DFT results

TiGeSi (space group C2/c), -1.6% biaxial strain in the (001) plane by WC → density of states within about 0.2 eV of the Fermi energy 0.365 states/eV per atom
HfZrCN (space group No. 123), at 4.5 GPa by PET-MAD-S 1.6 (machine-learned potential) → lowest zone-center optical phonon frequency (negative if imaginary) 168.7 1/cm
Sc$_{5}$Y$_{2}$N$_{7}$ (space group No. 12) by GGA-PBE (remark: doubtful: it includes the strain energy of another functional's geometry) → E$_{form}$ -1.84 eV per atom
Cs$_{2}$SnBr$_{3}$I$_{3}$ (space group No. 160) by r²SCAN → volume per atom 42.1 Å³ per atom
ZrSSe, atomically thin sheet by GGA-PBE → lowest zone-center optical phonon frequency (negative if imaginary) 104.8 1/cm
HfSnS$_{4}$ (space group No. 31), at 20 GPa by GGA-PBE → lattice parameter along the a axis 3.482 Å, b-axis lattice constant 11.88 Å, unit-cell parameter c 5.389 Å, mass density 6.338 g/cm³, mean distance to the closest neighbouring atom 2.426 Å, ⟨d⟩ from the S site to its 3 NNs 2.447 Å
CuPt-ordered GaP$_{0.5}$As$_{0.5}$, -1.5% uniaxial strain along [0001] by MACE-MPA-0 (machine-learned potential) → volume per atom 22.0 Å³ per atom
TiSi$_{5}$C$_{6}$ (space group No. 157) by r²SCAN → calculated smallest direct gap 2.203 eV
fluorite-type SiO2 (space group Fm-3m) by HSEsol → calculated smallest direct gap 3.453 eV; vs measured: SiO2 (P42/mnm): optical gap = 8.75 eV (single crystal, 290 K, optical absorption threshold)
CoSi (space group No. 62) by GGA-PBEsol → density of states within about 0.4 eV of the Fermi energy 0.543 states/eV per atom, spin polarisation of the electronic states near the Fermi level -10.85 %, largest local magnetic moment (spin contribution) 0.223 μ_B
HfNbC$_{2}$ (space group No. 123) by GGA-PBE → lowest zone-center optical phonon frequency (negative if imaginary) 185.4 1/cm
ordered Hf$_{0.75}$Zr$_{0.25}$O$_{2}$ (space group No. 121) by GGA-PBEsol → volume per atom 10.9 Å³ per atom
AlPO$_{4}$ (space group No. 82) by r²SCAN → static ε$_{r}$ 3.7; vs measured: AlPO4 (phase not stated): static permittivity = 3 (microwave dielectric ceramic)
EuSi2 (space group I41/amd) by GGA-PBE → volume per atom 20.6 Å³ per atom; vs measured: EuSi2 (P6/mmm): volume = 21.24 Å³/atom (diffraction)
half-Heusler HfNiSi, +3% biaxial strain in the (001) plane, other dimensions held by GGA-PBEsol → reciprocal of the direction-averaged inverse hole effective mass 0.580 m_e, total energy per atom referenced to zero strain 31.80 meV atom⁻¹, mean in-plane stress (negative in compression) 10.26 GPa
trigonal Al4 S2 Se1 Te1 (space group P3m1), +3% [11-20] uniaxial strain, lateral dimensions fixed by DFT-LDA → reciprocal of the direction-averaged inverse hole effective mass 0.303 m_e